- ScTaO4 in I-4m2: r2SCAN atomic volume 13.2 Å^3/atom
- vacancy-ordered double perovskite Rb2SnBr6 in Fm-3m, at 1 GPa: PBEsol linear birefringence (e-ray index minus o-ray index) 0.000
- wurtzite manganese mononitride: AM05 near-Fermi-level density of states (DOS, window half-width ≈ 0.2 eV) 0.807 states/eV per atom, mean magnitude of the group velocity on the Fermi surface 2.752 10⁵ m/s, spin polarization near the Fermi level -41.07 %, largest local magnetic moment (spin contribution) 1.179 μB [measured: MnN (θ, tetragonally distorted rocksalt, I4/mmm): ordered moment = 3.3 μB (for Mn, 298 K, neutron powder diffraction)]
- pyrophanite (MnTiO3) in R-3: rigid-ion Morse (force field) atomic volume 11.2 Å^3/atom [measured: volume = 10.89 Å³/atom (diffraction)]